Simulation summary

(112̄0)-oriented Y₃AlN₄ surface (R3̄m, no. 166), 8.3 Å slab; PBEsol; mean nearest-neighbour distance 2.168 Å; distance between the top and bottom atomic planes of the slab 6.826 Å; closest atom–atom distance 1.921 Å
Hf₃TiO₈ (I4̄2m, no. 121); PBE; ε_s 45
(1 1 0)-oriented Mg₃ZnO₄ surface (P4/mmm, no. 123), 6.3 Å slab; PBE+D3(BJ) (remark: doubtful: it includes the strain energy of another functional's geometry); specific surface energy 1.3 J m-2
stannite Cu2CdGeSe4 (I-42m); HSE06; calculated bandgap 0.8 eV; vs observed: band gap 1.29 eV (stannite, 300 K, indirect)
PtAu (R3̄m, no. 166), neutral interstitial N, Au-rich environment, 32 atoms per supercell; r2SCAN; formation energy 2.1 eV
Al3Ga2P4Sb (Cm); MS2 (remark: doubtful); average electron effective mass 0.37 mₑ
Cd2Hg2ZnTe5 (R3m), (11-20) surface, 9.3 Å film; PBE; ionisation energy 5.2 eV
willemite-II Si3N4 (I-43d), O substituting for N, 1 in 16; PBE (remark: doubtful); total spin moment per cell 0.117 μ_B; highest spin magnetic moment among all atomic sites 0.004 μ_B
(1 1 0)-oriented HfTi₂N₂O surface (I4mm, no. 107), 8.7 Å slab; PBE; N(E) within ~0.2 eV of E_F 0.496 states/eV per atom
Pb3SSe2 (I4/mmm), P substituting for Se, 1 in 10; r2SCAN; unit cell dimension a 4.305 Å; c-axis length 18.23 Å; average distance from the dopant site to its 6 nearest neighbors 2.922 Å; ΔV_atom/V_atom -1.436 %
WMoTe4 (Cm); PET-OMat-S+D3(BJ) (machine-learned potential); lowest optical phonon frequency at Γ (imaginary shown as negative) 75.20 1/cm
PbSiGeC (I2₁2₁2₁, no. 24); vdW-DF-cx (remark: doubtful: it includes the strain energy of another functional's geometry); ΔE_f 0.6 eV per atom
RuRh (C2/m, no. 12); r2SCAN; atomic volume 14 Å³ per atom
w-indium(III) nitride; r2SCAN+D3(BJ); calculated largest energy gap near the Fermi level 0.221 eV; calculated HOMO-LUMO energy gap ΔE_HL 0.000 eV; vs observed: band gap 0.69 eV (wurtzite, 0 K)
BeZn₂S₂Te (Imm2, no. 44), neutral Te antisite on the S site (next to 4 Zn), 30-atom cell, μ_i = μ_i(pure element); PET-MAD-S 1.6+D3(BJ) (machine-learned potential); formation energy 1.3 eV
LiGaS₂ (lithium gallium sulfide) (R3m, no. 160); PBE+D3; atomic volume 20 Å³ per atom; vs observed: LiGaS2 (Pna21): volume 20.01 Å³/atom (diffraction)